Crystal; Symmetry; System; Theory; Calculated band gap [eV]; measured
zinc-blende CdS; F4̄3m, no. 216; -; B3PW91; 2.3; band gap = 2.4 eV (zincblende, 300 K, direct)
beta-BiI; -; (100) plane strained biaxially by +1%, remaining dimensions unchanged; HSE06@PBE; 1.0; BiI (C2/m): band gap = 0.12 eV (at 316 K, by angle-resolved photoemission, on a single crystal)